[PET-OMAD-S (machine-learned potential)] beta-TiCu3, uniaxial strain ∥ [010]: -3%: V/N = 12 Å3/atom
[r²SCAN+SOC] orthorhombic Mo3Al2GaSb3 (No. 42): V/N = 17 Å3/atom
[DFT (PBEsol)] tetragonal Li2O (No. 136): V/N = 9 Å3/atom [expt.: Li2O (Fm-3m): volume 8.18 Å³/atom (diffraction)]
[DFT (PBEsol)] tetragonal Ni8Sn (No. 139), (001) biaxial strain, ε = -3%: V/N = 11 Å3/atom
[vdW-DF-cx] Ca2MgO3 (Immm), at 1.5 GPa: V/N = 12 Å3/atom
[rVV10] GeCl2 (Pnma) (remark: doubtful: it relaxed to a cell whose proportions differ from the given one's by over 8%): V/N = 29 Å3/atom
[hybrid DFT (HSE06)] stannite Cu2CdGeTe4, uniaxial strain ∥ [001]: -1.6%: V/N = 29 Å3/atom
[DFT (PBEsol)] V3Mo2 (R-3m), -0.75% uniaxial strain along [0001]: V/N = 14 Å3/atom
[PET-OMAD-S (machine-learned potential)] tetragonal MgHgGe2As4 (No. 82), uniaxial strain ∥ [001]: -1.2%: V/N = 25 Å3/atom
[CHGNet 0.3.0 (machine-learned potential)] SiO2 (C2), +0.75% uniaxial strain along [100]: V/N = 18 Å3/atom [expt.: unstrained SiO2 (P3221): volume 12.55 Å³/atom (diffraction)]
[N12] trigonal CrHfAs2 (No. 164), (0001) biaxial strain, ε = -1%: V/N = 17 Å3/atom
[r²SCAN+D3(BJ)] tetragonal Na2BaSrBi2 (No. 115): V/N = 40 Å3/atom
[PET-OMat-S (machine-learned potential)] hexagonal Ti2TaAlC2 (No. 186): V/N = 13 Å3/atom
[SCAN] orthorhombic MgPtPdSn (No. 47): V/N = 16 Å3/atom
[DFT (PBEsol)] orthorhombic Rb3NbO4 (No. 44): V/N = 24 Å3/atom
[hybrid DFT (HSE06)] tetragonal Y3PtNi2 (No. 123): V/N = 20 Å3/atom
[DFT-LDA] cubic Nb2MoRu (No. 225): V/N = 15 Å3/atom
[OFR2] ScZn4Al (F-43m): V/N = 16 Å3/atom
[r²SCAN+rVV10] Sc6Sn2C (P-3m1): V/N = 20 Å3/atom
[DFT (r2SCAN)] orthorhombic In2B2N3As (No. 25): V/N = 14 Å3/atom
[hybrid DFT (HSE06)] orthorhombic PtGe2 (No. 58): V/N = 18 Å3/atom [expt.: volume 17.39 Å³/atom (diffraction)]
[optB88-vdW] hexagonal SrAg5 (No. 191), (11-20) biaxial strain, ε = +1.5%: V/N = 22 Å3/atom [expt.: unstrained SrAg5 (P6/mmm): volume 21.29 Å³/atom (diffraction)]
[DFT-LDA] GaN (Cmc21): V/N = 11 Å3/atom [expt.: GaN (P63mc): volume 11.52 Å³/atom (diffraction)]
[r²SCAN-L] TiIrCu (I4mm): V/N = 14 Å3/atom
[DFT-LDA] rhombohedral RbTlBa2Cl6 (No. 146): V/N = 34 Å3/atom
[DFT (PBEsol)] monoclinic Ba2O8I3Br (No. 5): V/N = 20 Å3/atom
[hybrid DFT (HSE06)] tetragonal CsHgF (No. 129) (remark: doubtful: it relaxed to a cell whose proportions differ from the given one's by over 8%): V/N = 33 Å3/atom
[PET-OMAD-S (machine-learned potential)] MgO, uniaxial strain ∥ [001]: +1%: V/N = 9 Å3/atom [expt.: unstrained MgO (Fm-3m): volume 9.34 Å³/atom (296 K, diffraction)]
[PET-MAD-S 1.6 (machine-learned potential)] orthorhombic Ti3WPd2 (No. 65), pressurized to 1.5 GPa: V/N = 16 Å3/atom
[DFT (r2SCAN)] monoclinic Sn3S2I2 (No. 12): V/N = 35 Å3/atom
[Stillinger-Weber (force field)] trigonal ZnHgTe2 (No. 156), (11-20) biaxial strain, ε = -1.5%: V/N = 30 Å3/atom
[GAM] Nb3AsP2 (Fdd2): V/N = 16 Å3/atom